First-principles data

Calculations on theta-TaN in P-6m2 with SCAN yield a volume of 11 Å³ per atom. As measured, it has a volume of 10.78 Å³/atom (diffraction).

With rev-vdW-DF2, we obtain for MoVS₄ in P6̄m2, hexagonal (at p = 0.5 GPa) a DOS within ~0.2 eV of EF of 0.347 states/eV per atom, a spin polarisation of the electronic states near the Fermi level of -35.30 % and a maximum atom-resolved spin moment of 0.653 μB.

With DFT-PBEsol, we obtain for rocksalt NaH ((001) biaxial strain, ε = -0.75%) a strain-induced change in total energy of 0.305 meV/atom and a mean biaxial stress (tension positive) of -0.432 GPa.

Calculations on Ni₃CuAl₄ in P4/mmm, tetragonal with PET-OMat-S (machine-learned potential) yield a volume of 12 Å³ per atom.

With CHGNet 0.3.0 (machine-learned potential), we obtain for Ag₃Sb in Pmmn, orthorhombic ((010) biaxial strain, ε = -1%) a volume of 20 Å³ per atom. In experiments on unstrained Ag3Sb (Pmmn), the volume is 19.03 Å³/atom (diffraction).

Calculations on Sr₃RuFeO₇ in I4mm, tetragonal with PBE+U yield a lattice parameter a of 3.909 Å and a lattice parameter c of 21.26 Å.

With DFT-PBE, we obtain for TbCoGa₅ in P4/mmm, tetragonal a volume of 17 Å³ per atom.

Calculations on Ga₂AlN₂P in P3m1, trigonal with DFT-PBEsol yield a DOS within ~0.4 eV of EF of 0.067 states/eV per atom.

With PET-OMat-S (machine-learned potential), we obtain for Ru₄Mo₃ in R3̄m, rhombohedral a second-order elastic constant C44 of 90.58 GPa, a Voigt-Reuss-Hill Poisson ratio ν_VRH of 0.326, a polycrystalline longitudinal sound velocity of 6.021 km/s, a vt (polycrystal) of 3.062 km/s and a Debye temperature derived from elastic moduli of 417.5 K.

Calculations on a sheet of GaS (+6% uniaxial strain in its plane, at right angles to a shortest lattice vector, other dimensions held) with PET-OMAD-S (machine-learned potential) (remark: without LO-TO splitting) yield a highest Γ-point phonon frequency of 345 1/cm.

Calculations on Nb₂S₅ in I4/mmm, tetragonal with AM05 yield a volume of 34 Å³ per atom.

With EAM (force field), we obtain for Au₂Ag₃Cu₃ in P4mm, tetragonal a bulk elastic modulus of 126 GPa.

With DFT-PBEsol, we obtain for Rb₃Ca₂Cl₇ in I4/mmm, tetragonal ((110) biaxial strain, ε = +2%) an electron band mass of 0.44 m0.

Calculations on HgMnSi in F4̄3m, cubic (with the lattice vectors of AuMnSi) with DFT-r2SCAN yield a lowest zone-center optical phonon frequency (negative if imaginary) of 200.7 1/cm.

With DFT (LDA), we obtain for MgTiO₃ in I4/mcm, tetragonal a volume of 10 Å³ per atom. In the lab, MgTiO3 (R-3) shows a volume of 10.26 Å³/atom (diffraction).

With DFT-PBEsol, we obtain for Ag2Ga2SeS3 in P1 (-1.2% biaxial strain in the (001) plane) a strain-induced change in total energy of 1.881 meV/atom and a mean biaxial stress (tension positive) of -1.056 GPa.